Calculated properties

We ran DD-RSH-CAM on MgZn5Se2Te4 in P3m1 (+1.2% biaxial strain in the (0001) plane) and found that its calculated lowest direct bandgap is 1.944 eV.
When C6H15Cl3CuN2O in Pna21 (at 1.5 GPa) is calculated with rVV10, the total magnetic moment per atom is 0.04 μ_B/atom.
We ran GGA-PBEsol on PdCoB2 in P2_1/c (uniaxial strain ∥ [010]: +1%) and found that its first-shell B bond distance (max.) is 1.825 angstrom and its average lateral strain is -0.393 %.
We ran r²SCAN on GaNb2C MAX phase and found that its DOS within ~0.2 eV of E_F is 0.420 states/eV per atom.
We ran r²SCAN on Pd4Au in R-3m and found that its V/N is 15.4 Å3/atom.
We ran PET-OMAD-S (machine-learned potential) on CuNiRu in Imm2 (uniaxial strain ∥ [010]: +2.4%) and found that its V/N is 11.8 Å3/atom.
We ran HSE on cubic YKRb2F6 and found that its onset of the high-absorption region (α ≥ 10/μm) is 9.669 eV, its optical reflectivity at a wavelength of 589 nm is 2.609 %, its refractive index at a wavelength of 589 nm is 1.385, its Im(ñ) at 589 nm is 0.000, its refractive index at a wavelength of 193 nm is 1.452 and its Im(ñ) at 193 nm is 0.000.
When C14H8Hg2I4S6 in P-1 (+2.25% (001) biaxial strain, out-of-plane dimension fixed) is calculated with rVV10, the effective mass of electrons is 2.18 m₀.
We ran MEAM (force field) on β-MnNi (uniaxial strain ∥ [001]: +1%) and found that its energy difference ΔE with respect to the unstrained lattice is -0.515 meV per atom and its uniaxial stress (+ tensile, − compressive) is -1.498 GPa.
When In3Co3Cu2 in P-62m is calculated with PET-OMat-S (machine-learned potential), the V/N is 15.9 Å3/atom.
When Ni5Co6Ir in Cmmm (+4.5% strain along [001], no Poisson relaxation) is calculated with HISS (remark: doubtful: the run may have ended in a false, metastable or unconverged electronic or spin state), the DOS within ~0.4 eV of E_F is 0.306 states/eV per atom, the spin polarization ratio near the Fermi energy is -32.01 % and the largest atomic spin magnetic moment is 2.080 μB.
When Mo2CuZnO8 in P-1 is calculated with r²SCAN, the total magnetic moment per atom is 0.08 μ_B/atom.
When PbCdAg2S3Te in Cm is calculated with GGA-PBEsol, the V/N is 26.5 Å3/atom.
When Ga2CdAu2La in P-3m1 (uniaxial strain ∥ [0001]: +1.5%) is calculated with r²SCAN, the a-axis length is 4.455 angstrom, the c is 7.427 angstrom, the mass per unit volume is 10.21 g/cm^3, the mean NN distance is 2.761 angstrom, the shortest La–X distance (X in the first shell) is 3.280 angstrom and the first-shell La bond distance (max.) is 3.713 angstrom.
We ran r2SCAN-L on Pd5Si2 in C2/c and found that its calculated energy gap is 0.00 eV.
We ran mBEEF on PbSn2Te3 in P-3m1 and found that its V/N is 32.6 Å3/atom.
When VC in P-6m2 is calculated with PBEsol+SOC, the total magnetic moment per atom is 0.32 μ_B/atom.
We ran SevenNet-l3i5 (machine-learned potential) on Al3Sc9SO2 in P-3m1 and found that its lowest optical phonon frequency at Γ (imaginary shown as negative) is 50.96 1/cm.
Experiment gives Se (R-3) at ambient pressure a volume of 27.51 Å³/atom (diffraction). When rhombohedral Se in R-3 (at 4.5 GPa) is calculated with PET-OMat-S+D3(BJ) (machine-learned potential), the V/N is 22.2 Å3/atom.
When IrFe3Si4 in R3 is calculated with GGA-PBEsol, the enthalpy of formation is -0.63 eV atom⁻¹.
When WV2Si6 in C222 is calculated with MACE-MPA-0 (machine-learned potential), the enthalpy of formation is -0.44 eV atom⁻¹.
We ran r2SCAN+rVV10 on Co3Cr2Mn in C2/m (fixed MnPt2Co3 cell) and found that its calculated energy gap is 0.00 eV.
When Gd3SbO7 in Cmcm is calculated with HSE, the calculated energy gap is 4.25 eV.
When MnPt3Ni12 in P4/mmm is calculated with PET-OMat-S (machine-learned potential), the V/N is 11.9 Å3/atom.
We ran EAM (force field) on CuAg2Co2 in R3m and found that its Voigt–Reuss–Hill shear modulus is 44.13 GPa, its VRH Young's modulus is 120.0 GPa, its c11 is 215.6 GPa, its c12 is 110.5 GPa, its c13 is 98.26 GPa and its c33 is 234.1 GPa.
We ran r2SCAN+D3(BJ) on C7H6Cl4N2O2 in Cc and found that its effective mass of electrons is 3.69 m₀.
When Al6Mn5 in Immm is calculated with LDA, the calculated energy gap is 0.00 eV.
When C12H16NiO2Se8 in P-1 (fixed C12H16NiO2S8 cell) is calculated with HISS, the effective mass of electrons is 1.72 m₀.
We ran EAM (force field) on Pt5Ni4Ag in P4/mmm and found that its V/N is 13.2 Å3/atom.
We ran HSE06+D3 on OCl2 in I4_1/amd (pressure: 1 GPa) and found that its calculated energy gap is 3.05 eV.
When AlTl8 in I4/mmm is calculated with rev-vdW-DF2, the DOS within ~0.2 eV of E_F is 0.458 states/eV per atom.
When CSe2 in P6_3/mmc is calculated with RPA@r2SCAN, the enthalpy of formation is 1.64 eV atom⁻¹.